Simulation summary

Within PBEsol+SOC, FeLa₂LiO₆ (R-3, no. 148) (remark: not the ground state) is found to have a largest atomic spin magnetic moment of 2.280 μB and a maximum absolute local orbital moment of 0.001 μB.

Within r2SCAN+SOC, VLuNO (P4/mmm, no. 123) is found to have a largest atomic spin magnetic moment of 2.420 μB and a maximum absolute local orbital moment of 0.027 μB.

Within LAK, BiCrO₃ (Pm-3m, no. 221) is found to have a largest atomic spin magnetic moment of 2.765 μB. Experiment gives BiCrO3 (monoclinic distorted perovskite, C2/c) an ordered moment of 2.55 μB (powder, for Cr, neutron diffraction).

Within PBEsol+SOC, BeMnSe₂ (P-4m2, no. 115) (spins up-up-down) is found to have a largest atomic spin magnetic moment of 4.134 μB, a maximum absolute local orbital moment of 0.023 μB and an energy difference ΔE with respect to the FM-initialised solution of -175.2 meV per Mn atom.

V₂ZnMgO₆ (Amm2, no. 38) (spins parallel) was studied in PBEsol+U, where its largest atomic spin magnetic moment equals 0.744 μB.

NiOF₃ (C2/m, no. 12) (-2.4% uniaxial strain along [010]) was studied in HSEsol (remark: doubtful: the run may have ended in a false, metastable or unconverged electronic or spin state), where its largest atomic spin magnetic moment equals 1.177 μB.

Within AM05, MnLaGe (Pmmn, no. 59) (spins up-down-up-down) is found to have a largest atomic spin magnetic moment of 2.865 μB and an energy difference ΔE with respect to the FM-initialised solution of -103.8 meV per Mn atom. In experiments on MnLaGe (P4/nmm), the ordered moment is 3.58 μB (for Mn, 2 K, neutron powder diffraction).

Rh₁₃Cr₃ (Amm2, no. 38) (at 16 GPa) was studied in BLYP (remark: doubtful), where its largest atomic spin magnetic moment equals 0.833 μB.

Within LDA+U, VOF2 (Imm2) (spins parallel) is found to have a largest atomic spin magnetic moment of 0.764 μB.

Within HISS, cubic potassium manganese chloride (-3% biaxial strain in the (111) plane) is found to have a largest atomic spin magnetic moment of 4.587 μB, an elastic strain energy of 9.141 meV/atom and a mean in-plane normal stress in the tension-positive convention of -1.976 GPa. In the lab, unstrained KMnCl3 (β, Pnma) shows an ordered moment of 3.78 μB (for Mn, spiral magnetic structure).

Within HSE06, MnIrO4 (P2/m) (+2% biaxial strain in the (100) plane, other dimensions held) (remark: doubtful) is found to have a largest atomic spin magnetic moment of 3.303 μB.

Pb2FeTaO6 (Pmm2) (+2% uniaxial strain along [001]) was studied in LAK (remark: not the ground state), where its largest atomic spin magnetic moment equals 4.150 μB. As measured, unstrained Pb2FeTaO6 (alloy, R3m) has an ordered moment of 3.08 μB (for Fe, 10 K, neutron powder diffraction).

pyrite-type nickel(II) fluoride (spins up-up-down-down) was studied in PBEsol, where its largest atomic spin magnetic moment equals 1.611 μB and its ΔE with respect to the FM-start solution equals -47.36 meV per Ni atom. Experiment gives NiF2 (rutile, P42/mnm) an ordered moment of 2 μB (for Ni).

ZnMnLa₂As₂S₂ (P-4m2, no. 115) (+0.5% biaxial strain in the (100) plane) was studied in r2SCAN, where its largest atomic spin magnetic moment equals 4.042 μB.

Within PBE+U, CoLi₂S₂O₈ (P2₁/c, no. 14) is found to have a largest atomic spin magnetic moment of 2.770 μB. Experiment gives CoLi2S2O8 (P21/c) an ordered moment of 3.33 μB (for Co, 1.85 K, neutron powder diffraction).

Within r2SCAN, neptunium trichloride (P6₃/m, no. 176) is found to have a largest atomic spin magnetic moment of 3.961 μB.